- cubic Li₃AuH in Pm3̄m, #221: r2SCAN total magnetic moment per atom 0.00 Bohr magnetons per atom
- orthorhombic NaMgSb in Pnma, #62: HSE06+D3 volume per atom 24.4 Å^3/atom; vs measured: NaMgSb (P4/nmm): volume = 27.57 Å³/atom (diffraction)
- tetragonal Mg₆N₂Te₃ in I4/mmm, #139: r2SCAN volume per atom 19.5 Å^3/atom
- trigonal LaFeF₆ in P3, #143: r²SCAN+U crystallographic density D_x 4.62 g/cc, energy relative to competing phases 89 meV per atom
- BaGa2As2 in P21/c: r2SCAN total magnetic moment per atom 0.00 Bohr magnetons per atom
- trigonal HgBr₂ in P3̄m1, #164: r²SCAN+D4 formation energy from the elements -0.53 eV/atom; vs measured: HgBr2 (Cmc21): formation enthalpy = -40.7 kcal/mol (298 K)
- Ac2Rh3Zn in R-3m: PBE total magnetic moment per atom 0.00 Bohr magnetons per atom
- hexagonal RbIrPbH₆ in P6₃mc, #186: r2SCAN crystallographic density D_x 6.34 g/cc, energy relative to competing phases -5 meV per atom, E_coh 2.95 eV/atom